{"compound": "3R-WS2", "space_group": "R3m, No. 160", "system": "two-dimensional (2D) nanosheet, 4-layer", "experiment": "WS2 (R3m): ionisation energy = 5.74 eV (film, 1 layer)", "method": "vdW-DF", "remark": "doubtful", "E_vac − E_VBM [eV]": 5.30}
{"compound": "rhombohedral BiSbSe2Te", "space_group": "R3m, No. 160", "system": "two-dimensional (2D) nanosheet, 2-layer", "method": "rVV10", "electron affinity (EA) [eV]": 5.09}
{"compound": "β-H2NiO2", "system": "two-dimensional (2D) nanosheet, 2-layer", "method": "LDA", "electron affinity (EA) [eV]": 1.25}
{"compound": "PbF2", "space_group": "Fm-3m", "system": "Ag substituting for Pb, 1 in 8", "method": "MACE-MPA-0 (machine-learned potential)", "substitutional energy [eV]": 3.67}
{"compound": "(010)-oriented monoclinic Al3Ni surface", "space_group": "P21/m, No. 11", "system": "8.6-Å-thick slab", "method": "PW91", "remark": "doubtful", "density of states N(E) averaged over approximately EF ± 0.2 eV [states/eV per atom]": 0.348}
{"compound": "hexagonal MoWO4", "space_group": "P-6m2, No. 187", "system": "neutral Mo vacancy defect, 24 atoms per supercell, pure elements as reference", "method": "r2SCAN", "remark": "doubtful: it includes the strain energy of another functional's geometry", "E_f [eV]": 6.37}
{"compound": "orthorhombic MoNbSe4", "space_group": "Pmmn, No. 59", "system": "two-dimensional (2D) nanosheet, 2-layer", "method": "PBE+D3(BJ)", "density of states N(E) averaged over approximately EF ± 0.2 eV [states/eV per atom]": 0.622}
{"compound": "(110)-oriented cubic ZrNF surface", "space_group": "F-43m, No. 216", "system": "3.6-Å-thick slab", "method": "AM05", "electron affinity (EA) [eV]": 2.01}
{"compound": "orthorhombic MoWO6", "space_group": "Amm2, No. 38", "system": "two-dimensional (2D) nanosheet, 1 monolayer", "method": "LDA", "remark": "doubtful", "E_vac − E_VBM [eV]": 8.94}
{"compound": "(010)-oriented monoclinic Zn2SSe surface", "space_group": "Cm, No. 8", "system": "9.7-Å-thick slab", "method": "PBE0@PBE", "calculated Eg^dir [eV]": 4.068}
{"compound": "monoclinic Al4GaSb5", "space_group": "Cm, No. 8", "system": "Sb-site Si (next to 2 Al and 2 Ga), site fraction 1/15", "experiment": "Al0.8Ga0.2Sb (alloy, F-43m): band gap = 1.49 eV (300 K, cast ingot, p-type 8.6e17 to 2.8e18 cm-3, optical)", "method": "PBEsol+D3(BJ)", "calculated max. energy gap near EF [eV]": 1.036, "calculated E_LUMO − E_HOMO [eV]": 0.000}
{"compound": "PNbS4", "space_group": "I-4", "system": "(100) surface, 11.3 Å film", "method": "PBEsol", "remark": "doubtful: the cells may differ in a second way, such as a distortion that only some of them made, so their differences needn't come from the stated change", "average nearest-neighbor distance [Å]": 2.117, "film thickness measured between the outermost atomic centers [Å]": 14.05, "minimum distance between any two atoms [Å]": 1.922}
{"compound": "monoclinic WNiO4", "method": "PBEsol", "minimum distance between any two atoms [Å]": 1.812}
{"compound": "brookite TiO2", "space_group": "Pbca", "system": "(010) surface, 13.8 Å film", "experiment": "TiO2 (rutile, P42/mnm): electron affinity = 4 eV (single crystal, vacuum-reduced n-type, derived using Au work function 4.9 eV, Au Schottky barrier height)", "method": "PBEsol", "electron affinity (EA) [eV]": 5.51}
{"compound": "MgZnO2", "space_group": "P4/mmm", "system": "(110) surface, 10.7 Å film", "method": "PBE0@PBE", "remark": "doubtful: the step to a band edge, which was taken from another method's bands, may not hold here", "E_vac − E_VBM [eV]": 6.40}
{"compound": "(110)-oriented cubic InN surface", "system": "5.3-Å-thick slab", "method": "PBEsol", "surface energy [J/m²]": 1.50}